{"formula": "(11-20)-oriented rhombohedral InZnScO4 surface", "sg": "R3m", "case": "8.5 Å thick film", "xc": "r2SCAN meta-GGA", "calculated band gap [eV]": 2.39}
{"formula": "(11-20)-oriented trigonal AlGaInAs3 surface", "sg": "P3m1", "case": "4.2 Å thick film", "xc": "HSE06 hybrid DFT", "calculated band gap [eV]": 2.42}
{"formula": "GaAl5N6", "sg": "P31m", "xc": "GGA-PBE", "calculated band gap [eV]": 3.62}
{"formula": "monoclinic ZnBeO2", "sg": "Cm", "xc": "HSE06@PBE", "calculated band gap [eV]": 4.45}
{"formula": "monoclinic MoTaV2C4", "sg": "C2/m", "xc": "vdW-DF-cx", "calculated band gap [eV]": 0.00}
{"formula": "MnI2", "sg": "P-3m1", "case": "sheet, 3 layers", "xc": "rev-vdW-DF2", "remark": "not the ground state", "calculated band gap [eV]": 0.87, "lab value": "MnI2 (P-3m1): band gap 4.4 eV (film, 1 layer, scanning tunnelling microscopy and spectroscopy)"}
{"formula": "cubic ordered Sn0.125Si0.875", "sg": "P-43m", "xc": "GGA-PBE", "calculated band gap [eV]": 0.21}
{"formula": "(11-20)-oriented rhombohedral SnGe4SeTe4 surface", "sg": "R3m", "case": "8.4 Å thick film", "xc": "r2SCAN meta-GGA", "calculated band gap [eV]": 0.89}
{"formula": "Hf2ZrS6", "sg": "P-31m", "case": "sheet, 1 layer", "xc": "HSE06@PBE", "calculated band gap [eV]": 2.10}
{"formula": "B2O3", "sg": "R-3c", "xc": "HSE06@PBE", "calculated band gap [eV]": 6.69, "lab value": "B2O3 (phase not stated): band gap 9.0 eV"}
{"formula": "3R-molybdenum diselenide", "sg": "R3m", "case": "two-dimensional structure, 5L", "xc": "PBE+D3(BJ)", "calculated band gap [eV]": 0.73, "lab value": "MoSe2 (3-layer polytype, R3m): optical gap 1.51 eV (nanostructure, 2 layers, photoluminescence)"}
{"formula": "monoclinic MoWS3Se", "sg": "Cm", "case": "two-dimensional structure, number of layers: 1", "xc": "rev-vdW-DF2", "calculated band gap [eV]": 1.63}